Calculated properties

ZrTi₂Ni₉ (C2/m, #12) | GGA-PBEsol | near-Fermi-level density of states (DOS, window half-width ≈ 0.4 eV): 0.324 states/eV per atom
V₁₆SiC₄ (C2/m, #12), neutral vanadium-site vacancy (v_V) (site 3 of 6), vs. pure elements, 42 atoms/cell | r²SCAN+D3(BJ)-ATM | formation energy E_f: 2.05 eV
VCo₂Ga₃ (P4/mmm, #123), (110) surface, 5.9 Å thin film | GGA-PBEsol (remark: doubtful) | WF: 4.67 eV
Ra₂MgF₆ (I4/mmm, #139), (100) surface, 8.2 Å thin film | SOGGA | calculated minimum direct band gap: 5.626 eV
HfZrN (P3m1), (11-20) surface, 4.8 Å film | GGA-PBEsol | WF: 3.28 eV
Cd3Se2Te (Imm2), (100) surface, 13.2 Å film | HSE | calculated VBM–CBM gap: 1.97 eV
HfZr₃Bi₄ (Pmmn, #59), neutral zirconium-on-hafnium antisite (Zr_Hf), vs. pure elements, 32 atoms/cell | vdW-DF-C09 (remark: doubtful: it includes the strain energy of another functional's geometry) | formation energy E_f: -0.43 eV
LiRaAgAs2 (I-4m2) | GGA-PBEsol | near-Fermi-level density of states (DOS, window half-width ≈ 0.2 eV): 0.210 states/eV per atom | shear modulus (VRH average): 34.10 GPa | aggregate Young's modulus Y (VRH): 84.59 GPa | C11: 106.0 GPa | C12: 25.27 GPa | C13: 37.81 GPa
ZrRuAl (P31m, #157), neutral aluminum-site vacancy (V_Al), vs. pure elements, 27 atoms/cell | PET-OMat-S (machine-learned potential) | formation energy E_f: 2.48 eV
rock-salt NbC, substitutional manganese impurity at the niobium site (Mn_Nb), 1 of 16 replaced | HSE | near-Fermi-level density of states (DOS, window half-width ≈ 0.4 eV): 0.325 states/eV per atom | DOS spin polarization near EF: 6.26 % | highest spin moment of any atom: 3.932 μ_B
Mn₃ReO₆ (P2₁/c, #14) | GGA-PBEsol (remark: not the ground state; doubtful) | volume per atom: 9.9 Å3/atom
La₂Pd₂Sn, film with its surfaces parallel to the (100) planes, thickness t ≈ 12 Å (ordered-cell indices), Lu substitution at the outermost La sites | HSE | WF: 3.30 eV
In₂AlBSb₄ (Cm, #8), (010) surface, 8.6 Å thin film | r²SCAN | E_vac − E_VBM: 4.88 eV
permingeatite (Cu₃SbSe₄), substitutional tantalum impurity at the copper site (Ta_Cu) (site 2 of 2), 1 of 12 replaced | r²SCAN | near-Fermi-level density of states (DOS, window half-width ≈ 0.4 eV): 0.384 states/eV per atom
BaSr₂Mn₂Si₄O₁₄ (C2, #5), neutral silicon-site vacancy (V_Si) (site 1 of 2), simulation box of 46 atoms | r²SCAN | calculated largest energy gap near the Fermi level: 0.845 eV | calculated gap between the highest occupied and lowest unoccupied levels: 0.845 eV
SrRh2Zn (R-3m), (11-20) surface, 10.9 Å film | r²SCAN+D3(BJ)-ATM | near-Fermi-level density of states (DOS, window half-width ≈ 0.2 eV): 0.815 states/eV per atom
CsGaSe2 (C2/c) | MS0 | calculated largest energy gap near the Fermi level: 3.052 eV | calculated gap between the highest occupied and lowest unoccupied levels: 3.052 eV
SrRhO6I (P312), (11-20) surface, 5.2 Å film | HISS+SOC | calculated VBM–CBM gap: 3.39 eV
PbCdSnS₃ (P3m1, #156), (112̄0) surface, 8.1 Å thin film | PBEsol+D3 | conduction band minimum below the vacuum level: 3.43 eV
Pt₇Sn (Fm3̄m, #225), substitutional zinc impurity at the tin site (Zn_Sn), 1 of 4 replaced | GGA-PBEsol | near-Fermi-level density of states (DOS, window half-width ≈ 0.4 eV): 0.995 states/eV per atom
Ir₃Al₄ (R3̄m, #166), (0001) surface, 6.7 Å thin film | PET-MAD-S 1.6 (machine-learned potential) | surface energy per unit area: 1.74 J/m2
IrRhNi₂ (I4̄m2, #119), substitutional gold impurity at the iridium site (Au_Ir), 1 of 9 replaced | HSE | near-Fermi-level density of states (DOS, window half-width ≈ 0.4 eV): 0.766 states/eV per atom
Ag₅Cu₆Al (Cm, #8), neutral silver-site vacancy (V_Ag) (next to 7 Ag and 6 Cu), vs. pure elements, 36 atoms/cell | BEEF-vdW (remark: doubtful: it includes the strain energy of another functional's geometry) | formation energy E_f: 0.73 eV
H₂Ti₆O₁₃ (C2/m, #12), neutral titanium-site vacancy (V_Ti) (site 2 of 3), vs. pure elements, 42 atoms/cell | r²SCAN | formation energy E_f: 15.76 eV
ZrSn₃S₈ (P3̄m1, #164) | r²SCAN+D3(BJ) | lattice constant a: 3.661 Å | c lattice constant: 23.64 Å
PdZrAs₂ (P4/nmm, #129) | r²SCAN | near-Fermi-level density of states (DOS, window half-width ≈ 0.2 eV): 0.566 states/eV per atom
Ga₃B₂NP₄ (R3m, #160), (112̄0) surface, 5.2 Å thin film | HISS+SOC | calculated VBM–CBM gap: 0.85 eV
PbTi₃O₇ (P2₁/m, #11), substitutional lithium impurity at the lead site (Li_Pb), 1 of 4 replaced | r²SCAN | lattice constant a: 6.618 Å | unit-cell parameter b: 3.769 Å | c lattice constant: 10.75 Å | ⟨d⟩ from the doped site to its 5 NNs: 2.199 Å | relative change in volume per atom: -0.574 %
Ba₉Ge₄O (C2/m, #12), neutral germanium self-interstitial (Geᵢ), simulation box of 28 atoms | GGA-PBEsol (remark: doubtful: it relaxed to a cell whose proportions differ from the given one's by over 8%) | near-Fermi-level density of states (DOS, window half-width ≈ 0.4 eV): 0.532 states/eV per atom
Sr₂Ni₃AuSb₄ (C222, #21), substitutional silicon impurity at the antimony site (Si_Sb) (site 1 of 3), 1 of 12 replaced | MS-B86bl | near-Fermi-level density of states (DOS, window half-width ≈ 0.4 eV): 0.491 states/eV per atom
Fe₂Ni₃ (C2/m, #12) | optB86b-vdW | net magnetization: 1.42 μB per atom [lab value: Fe0.4Ni0.6 (alloy, Fm-3m): saturation moment per atom = 1.5 μB (magnetisation)]
Cd₄Se₃Te (P4̄m2, #115), substitutional bismuth impurity at the selenium site (Bi_Se) (site 2 of 2), 1 of 12 replaced | r²SCAN (remark: doubtful) | net spin magnetic moment per cell: 0.333 μ_B | highest spin moment of any atom: 0.113 μ_B